DFT results

rev-vdW-DF2 predicts that a two-dimensional structure of 1T-CrTe2 (number of layers: 1) has a workfunction of 5.3 eV.
r2SCAN gives cubic Mo12IrRhNi2 intermetallic in Fm-3, #202 a density of states N(E) averaged over approximately E_F ± 0.4 eV of 1.097 states/eV per atom.
As measured, bulk ZrTiO4 (alloy, Pbcn) has a band gap of 3.65 eV (diffuse reflectance at room temperature). PBEsol predicts that the tetragonal zirconium titanium oxide ZrTiO4(1 0 0) surface in I-4m2, #119 (7.8 Å thick film) has a theoretical E_g^dir of 3.181 eV.
SCAN predicts that a two-dimensional structure of indium gallium telluride In5GaTe6 (remark: doubtful: it includes the strain energy of another functional's geometry) has a ΔE_f of -0.4 eV per atom.
PBE+D2 gives GeSi5 in P-3m1 (remark: doubtful) a theoretical widest gap in the density of states around E_F of 0.667 eV and a theoretical energy gap between occupied and unoccupied states of 0.667 eV.
r2SCAN+D3(BJ)-ATM predicts that a two-dimensional structure of trigonal TiPBr in P3m1, #156 (2L) has a theoretical band gap of 1.0 eV.
LDA gives a two-dimensional structure of rhombohedral cadmium hafnium chloride CdHfCl6 in R3, #146 (number of layers: 1) an ionisation energy of 8.1 eV.
PET-MAD-S 1.6 (machine-learned potential) predicts that the neutral V_Mo defect in hexagonal niobium molybdenum tin sulfide NbMo2SnS8 in P-6m2, #187 (relative to the pure elements, supercell of 36 atoms) (remark: doubtful: it includes the strain energy of another functional's geometry) has a defect formation energy of 6.2 eV.
PBEsol gives the trigonal K2Pb2Si2O7(10-10) surface in P-3, #147 (5.0 Å thick film) a conduction band minimum below the vacuum level of 1.6 eV.
revPBE gives a sheet of Ga6Te4SeS (remark: doubtful: it includes the strain energy of another functional's geometry) a mixing energy relative to isostructural Ga3Te2Se and Ga3Te2S sheets of 0.331 meV atom⁻¹.
r2SCAN predicts that a (1 1 0) slab of cubic CaLaCd2 intermetallic in Fm-3m, #225 (5.4 Å thick film) has a workfunction of 3.3 eV.
r2SCAN+SOC gives the Mo_Ti defect in NiAs-type TiS (site fraction 1/18) a density of states N(E) averaged over approximately E_F ± 0.4 eV of 0.619 states/eV per atom.
vdW-DF-cx gives a two-dimensional structure of monoclinic zirconium tin selenide ZrSnSe4 in C2/m, #12 (number of layers: 1) a density of states N(E) averaged over approximately E_F ± 0.2 eV of 0.207 states/eV per atom.
In the lab, CePd2Ga2 (P4/nmm) shows a = 4.425, c = 9.845 Å (polycrystal, 295 K, powder XRD). PBEsol gives tetragonal CePd2Ga2 intermetallic in P4/nmm, #129 an a-axis length of 4.202 Å, a c-axis lattice parameter of 10.44 Å, a density ρ of 8.872 g/cm^3, a mean nearest-neighbor separation of 2.626 Å and a minimum atomic pair distance r_min of 2.456 Å.
r2SCAN gives the cotunnite-type BaH2(0 0 1) surface (11.6 Å thick film) a theoretical band gap of 3.0 eV.
r2SCAN+D3(BJ) gives the (010) surface of Al5PAs3Sb in Cm (4.1 Å film) a conduction band minimum below the vacuum level of 3.6 eV.